Simulation summary

## Bi2NiO6 in P42/mnm
r2SCAN+DMFT at 600 K with no U on the anions results
remark: as a metal, which may be false
DMFT optical conductivity integrated up to 0.5 eV, normalized to the band-structure value: 26 %
visible light transmittance of a 10 nm metal film (DMFT): 60 %
DMFT solar absorptance of a flat metal surface: 76 %
α_DMFT(λ = 633 nm): 18.6 per μm
DMFT-calculated reflectivity R at λ = 633 nm: 26 %
energy gap of the paramagnetic state in the DFT+DMFT calculation of optical properties: 0.0 eV

## GeMg2Rh(0001) surface in P6_3/mmc, no. 194
r2SCAN meta-GGA results
E_vac − EF: 2.72 eV

## CoNi2Ta in Amm2, no. 38
r2SCAN meta-GGA results
max. atomic moment: 0.77 Bohr magnetons
magnetization: 0.00 T
absolute spin polarisation at the Fermi level: 0.00 %
FM stabilisation energy against the most favourable competing order: -7 meV per magnetic atom

## Cd4MgO5 in I-4, no. 82
HSE06 hybrid DFT results
calculated energy band gap: 1.64 eV

## LuS2Tl in R-3m, no. 166
r2SCAN+rVV10 results
calculated density: 7.49 g/cm3
formation energy ΔEcp relative to the most competing phases: -44 meV atom⁻¹
cohesive energy Ec: 4.96 eV atom⁻¹

## YMg4Cu in Cmmm
r2SCAN meta-GGA results
formation energy per atom: -0.13 eV atom⁻¹

## CeOs4B4 in P42/n
Boltzmann equation in r2SCAN results
wave-like tunneling fraction of the lattice thermal conductivity at room temperature from the Boltzmann transport equation with r2SCAN: 0.93 %
mean relative phonon linewidth at room temperature (r2SCAN): 0.7 %

## alpha-lanthanum metaborate
r2SCAN meta-GGA results
formation energy per atom: -2.98 eV atom⁻¹

## GeHgS(011) surface in Pmmn, no. 59
r2SCAN+rVV10 results
surface energy γ: 0.28 J/m²

## CdGeP2 in I-42d, temperature: 300
Boltzmann equation in PET-MAD, on a structure that the potential relaxed and DFT didn't results
average phonon thermal conductivity at room temperature from Boltzmann transport with an ML potential: 13.02 W/m·K
largest principal value of the lattice thermal conductivity tensor at room temperature (machine learning interatomic potential, phonon BTE): 13.19 W/m·K
lowest directional lattice thermal conductivity at room temperature from the Boltzmann transport equation with a machine-learning interatomic potential: 12.68 W/m·K
max-to-min anisotropy ratio of the phonon thermal conductivity at room temperature from BTE calculations with a machine-learned force field: 1.04
mean lattice contribution to the thermal conductivity at room temperature with all elements monoisotopic (Boltzmann equation, machine-learnt potential): 13.49 W/m·K
MLIP-BTE average phonon linewidth normalized by frequency at room temperature: 0.80 %
observed: thermal conductivity = 11 W/(m K) (298 K)

## CdPt3O6 in Cmmm, temperature: 300
Boltzmann equation in the hybrid HSE06 results
average κL at room temperature (HSE06, BTE): 44.35 W/m·K
lattice contribution to the thermal conductivity at room temperature, minimized over direction (Boltzmann equation, HSE06 hybrid functional): 33.39 W/m·K
lattice thermal conductivity anisotropy ratio κ_max/κ_min at room temperature (BTE, HSE06): 1.72
phonon ⟨Γ/ω⟩ at room temperature (HSE06, BTE): 0.46 %
relative coherence contribution to the lattice thermal conductivity at room temperature (BTE, HSE06): 0.31 %

## Ge2O7Sr3 in P2_1/c, no. 14
r2SCANh results
remark: without LO-TO splitting
highest optical phonon frequency at Γ: 837 cm^-1

## Tl2Hg3Se4 in C2/c
r2SCAN+rVV10 results
calculated energy band gap: 1.37 eV
observed: optical gap = 1.57 eV (at an unstated temperature)

## Ga2SnTe in I-42d, no. 122
r2SCANh results
formation energy per atom: -0.21 eV atom⁻¹

## laurionite (lead hydroxychloride)
r2SCAN meta-GGA results
modulus of rigidity: 11 GPa
Young's modulus: 30 GPa

## Nb4O15Sr5 in P-3c1, no. 165
DD-RSH-CAM with spin-orbit coupling results
calculated DD-RSH-CAM Eg(min. direct) − Eg(fundamental): 0.02 eV

## Br6Cs2InMg in Fm-3m, no. 225
r2SCAN+rVV10 results
modulus of rigidity: 15 GPa
Young's modulus: 39 GPa

## AsGeLa4Te2 in P2/m, no. 10
r2SCAN meta-GGA results
width of the transparency window above the lowest plasmon: 0.12 eV
width of the energy window where the principal components of Re ε differ in sign: 0.00 eV
C* (CIE L*C*h): 5
L* value: 61
CIELAB a*: -3
b*: -5

## Heusler InPd2Y
phonons alone in r2SCAN, at 300 K results
r2SCAN electron mean free path at room temperature, including any spin-orbit correction: 5.2 nm
phonon contribution to the electrical resistivity at room temperature: 22.36 uOhm cm

## NbNi2ScSn2 in R3m, no. 160
HSE06 hybrid DFT results
minimum direct CB1–CB2 splitting near the CBM (HSE06, up to 5 eV): 0.97 eV

## BaAu2S2 in I41/amd
r2SCAN+rVV10 results
modulus of rigidity: 11 GPa
Young's modulus: 30 GPa

## Cl8In2Mn3(111) surface in C2/m, no. 12
r2SCAN meta-GGA results
surface energy γ: 0.15 J/m²

## Ca3CrS5 in P6_3/mcm, no. 193
r2SCAN, from the optical spectrum results
plasma frequency of the conduction electrons: 2.95 eV

## O3PtV in P-1, no. 2, temperature: 300, mass of: Pt, mass: 58.7
Boltzmann equation in r2SCAN+U, with Pt's mass set to 58.7 results
remark: without scattering by spins
Tr(κph)/3 at room temperature from the phonon Boltzmann equation at the r2SCAN+U level, with one atomic species assigned a different mass: 9.31 W/m·K
lattice thermal conductivity along the most conductive direction at room temperature from the Boltzmann transport equation (r2SCAN+U, atomic mass of one element changed): 12.47 W/m·K
r2SCAN+U BTE phonon thermal conductivity κph in the direction of poorest heat conduction at room temperature, with one element's atomic mass changed: 4.97 W/m·K
ratio of κph in the most conductive direction to that in the least conductive at room temperature with one element assigned a different mass (BTE, r2SCAN with Hubbard U): 2.51
isotopically pure κ_lat at room temperature (orientational average, phonon BTE, r²SCAN+U, mass substitution on one element): 9.31 W/m·K
κL along a at room temperature (r2SCAN+U BTE, one element's mass changed): 10.71 W/m·K

## La2Zn17 in R-3m, no. 166
anisotropic Eliashberg theory in r2SCAN results
superconducting transition temperature from anisotropic Eliashberg theory in r2SCAN, including any correction for spin-orbit coupling: 0.0 K

## corundum-type Mg4O9Ta2 in P-3c1, no. 165
a calculation of effective masses (r2SCAN on HSE06's structure, without spin-orbit coupling) results
VB1–VB2 splitting at the VBM: 0.09 eV

## Ag4Zn2Zr3 in Cccm, no. 66, temperature: 300
PET-OMAD, anharmonic (SCPH), on a structure that the potential relaxed and DFT didn't results
minimum static SCPH frequency in the supercell at room temperature with a machine-learning interatomic potential: 28 cm^-1
static frequency of the softest cell-doubling mode at room temperature (SCPH, machine-learned potential): 44 cm^-1
anharmonicity score σ^A with quantum zero-point fluctuations at room temperature from SCPH using an MLIP: 0.20
vibrational contribution to the free energy at room temperature by SCPH with a machine-learned force field (MLFF): -37.2 meV atom⁻¹
onset temperature of phonon stability (SCPH, ML potential): 0.0 K
anharmonicity measure σ^A at room temperature without zero-point motion (SCPH, machine-learned potential): 0.20

## Ba2CuO3 in Immm
rev-vdW-DF2 results
magnetic moment per atom: 0.00 μB/atom

## Ni2PdSi in Cmcm
r2SCAN meta-GGA results
calculated density: 8.67 g/cm3
formation energy ΔEcp relative to the most competing phases: 44 meV atom⁻¹
cohesive energy Ec: 4.97 eV atom⁻¹
DOS(EF): 0.51 per eV per atom

## InPdSn2 in Cmce, no. 64
r2SCAN+rVV10 results
formation energy per atom: -0.30 eV atom⁻¹

## HgMgSe2 in Pmn2_1, no. 31
r2SCANh results
remark: without LO-TO splitting
highest optical phonon frequency at Γ: 297 cm^-1

## MgS2Zn in I-42d, no. 122
r2SCAN meta-GGA results
κ_lat along the a axis at room temperature from the phonon Boltzmann equation in r2SCAN: 14.42 W/m·K
lattice contribution to the thermal conductivity along b at room temperature (Boltzmann transport, r2SCAN meta-GGA): 14.42 W/m·K
lattice thermal conductivity along the c axis at room temperature (BTE, r2SCAN): 15.46 W/m·K
phonon mean free path at 50% cumulative lattice thermal conductivity at room temperature (BTE, r2SCAN): 214.9 nm
isotopically pure average lattice thermal conductivity at room temperature (r2SCAN, BTE): 15.25 W/m·K
fractional four-phonon contribution to the inverse lifetime of heat-carrying phonons at room temperature from Boltzmann transport theory at the r2SCAN level: 8.4 %